Simulation summary

rhombohedral IrNi2Sc4Zn (R-3m), neutral antisite Zn on the Ir sublattice, 32 atoms per supercell, pure elements as reference by r2SCAN => E_form 1.9 eV
Ba4SrInGa5 (P-6m2), Al substituting for Ga (3-fold site), 1 in 20 by PET-OMat-S (machine-learned potential) => substitutional energy 0.4 eV
rhombohedral La3O6Y (R-3), N substituting for O (site 1 of 2), substituted fraction x = 1/24 by r2SCAN => total spin magnetic moment of the cell 1 μB, highest spin magnetic moment among all atomic sites 0.751 μB
monoclinic As6La5Y (C2/m), (010) surface, 12.8 Å slab by r2SCAN => E_surf 1.2 J/m^2
rhombohedral InO3Sc (R3), Ge substituting for In (site 1 of 2), substituted fraction x = 1/8 by r2SCAN => unit-cell parameter a 5.459 Å, cell parameter along the c axis 14.53 Å, avg. dopant–NN distance (6 neighbors) 1.964 Å, atomic volume change ΔΩ/Ω0 -3.025 %
orthorhombic PtRhY (Imma), neutral Y vacancy defect, 36 atoms per supercell, pure elements as reference by PET-OMat-S (machine-learned potential) => E_form 2.1 eV
CuBS2 (I-42d) by GW (G0W0@r²SCAN) => calculated largest Eg near the Fermi energy 2.432 eV, calculated energy gap between occupied and unoccupied states 2.432 eV [measured: optical gap = 3.61 eV (at an unstated temperature, by diffuse reflectance, on a powder)]
tetragonal Al4NiPt2Ru (I4/mmm), neutral antisite Ni on the Ru sublattice, 32 atoms per supercell, pure elements as reference by PBEsol => E_form 0.6 eV